At the r2SCAN level, Si₄B₄O₇N₄H₂ (Pm) shows a shear modulus of 27 GPa and a Young's modulus of 66 GPa.

According to r2SCAN+rVV10, NbBe₃ (R3̄m) has a volume of 10.5 Å³ per atom.

According to r2SCAN, Ti₂FeCo₃ (R3̄m) has a shear modulus of 72 GPa and a Young's modulus of 187 GPa.

According to r2SCAN, CaNi₄B (P6/mmm) has a formation energy of -0.28 eV per atom.

According to r2SCAN+rVV10, Cs₇Zn₁₂GaSe₁₆ (P1) has a magnetic moment of 0.00 μB per atom.

According to r2SCAN, CsY₂ThAs₂Te₂ (R3̄m) has a density of 6.17 g/cm³, a cohesive energy of 4.80 eV/atom and a states at Fermi level of 0.222 per eV per atom.

According to r2SCAN, Ta₄RePt₂ (I4/mmm) has a volume of 16.8 Å³ per atom.

At the r2SCAN+U level, Ca7YCr7SiO32 (I222) (remark: the magnetic order is undecided) shows a magnetic moment of 0.02 μB per atom.

At the r2SCAN level, PbMg8Si7F48 (R-3) shows a theoretical band gap of 4.82 eV.

At the r2SCAN level, Ta₉W₁₂SnBi (P4/nmm) shows an elongation of the equilibrium shape of 1, a flatness of the equilibrium shape of 11.43, a share of the equilibrium shape on its main form of face of 86 %, a mean surface energy of the equilibrium shape of 0.58 J/m² and a sphericity of the equilibrium shape of 0.41.

According to r2SCAN, Ba₂Nb₄O₇ (I4/mmm) has a volume of 15.8 Å³ per atom.

At the r2SCAN level, YSn₄Te₂ (P3̄m1) shows a formation energy of -0.58 eV per atom.

According to r2SCAN, Sc₆Mg₆ReAu₁₁Sn₁₂ (Pm) has a formation energy of -0.56 eV per atom.

At the r2SCANh level, Cu₈Cd₁₅In₈BPS₃₁ (P1) shows a volume of 22.6 Å³ per atom.

At the r2SCAN+U+rVV10 level, rhombohedral chromium(III) chloride (R3̄) (remark: the magnetic order is undecided) shows a largest atomic moment of 2.74 μB, a magnetisation of 0.39 T and a lead of parallel spins over the best other order of 0.0 meV per magnetic atom. In experiments on it, the ordered moment is 2.86 μB (for Cr, at 5.5 K, by neutron diffraction, on a single crystal) and the saturation magnetisation is 0.39 T (BiI3 type).

According to r2SCAN, Pd₂In₃Sn (Pn3̄m) has a magnetic moment of 0.00 μB per atom.

At the HSE06 with spin-orbit coupling level, chalcopyrite GaAlAs₂ shows a linear coefficient of the conduction edge's spin splitting in HSE06 of 0.05 eV Å, a share of Rashba's pattern in the conduction edge's spins in HSE06 of 0.00 %, a valley splitting of the valence edge in HSE06 of 0.000 meV and an excess of the least direct gap over the band gap with spin-orbit coupling in HSE06 of 0.00 eV.

At the r2SCAN level, Pb2YSbO6 (C2/c) shows a formation energy of -2.06 eV per atom.

At the r2SCAN level, Cu₂Ti₃O₇ (P2₁/c) shows a bulk modulus of 130 GPa.

At the r2SCAN level, GdGe₃₉AsTe₇Se₃₂ (P1) (remark: the magnetic order is undecided) shows a largest atomic moment of 7.00 μB, a magnetisation of 0.04 T and a lead of parallel spins over the best other order of 0.0 meV per magnetic atom.

According to r2SCAN, V₂W(101) surface (I4/mmm) has a surface energy of 3.11 J/m².

According to RPBE against the same mixture relaxed again, Cu₃VO₄ (copper(I) vanadate) (I4̄2m) (compare: mixture) has an energy in RPBE above the mixture of its competing phases of 105 meV per atom.

According to r2SCAN, dysprosium aluminate perovskite(121) surface has a surface energy of 1.70 J/m².

According to r2SCAN, Ba₃Pt₇Au₈(112̄1) surface (P6̄2m) has a surface energy of 1.23 J/m².

At the r2SCAN level, Zn₂AuAlS₄ (C2) shows a density of 4.95 g/cm³ and a cohesive energy of 3.57 eV/atom.

According to r2SCAN, Ni₅Be₆(001) surface (Immm) (nonmagnetic calculation) has a surface energy of 2.38 J/m².

According to r2SCAN, Pt₇IrO₁₅F(011̄1) surface (P3₂) has a surface energy of 1.69 J/m².

At the rev-vdW-DF2 level, PtSeI (Pmmn) shows a formation energy of -0.23 eV per atom.

According to r2SCAN+U, CsLiNi₆Sb₂O₁₂ (C2/m) has a density of 5.38 g/cm³ and an energy above competing phases of 26 meV/atom.

At the HSE06 level, Ir₅PtIn₃GeS₄ (P2) shows a theoretical band gap of 0.40 eV.

At the r2SCAN level, RuAsSe (P2₁/c) shows a volume of 17.7 Å³ per atom.

At the HSE06 (on a learned potential's structures, which DFT didn't relax again where its forces were small, with any size correction from that potential's own relaxations, and in HSE06's lattice) level, NdTa₂O₅N (Pnma) (ion: Cu, by: interstitial, directions: 1) shows a migration barrier for interstitial Cu along the easiest path, by HSE06 of 1.65 eV.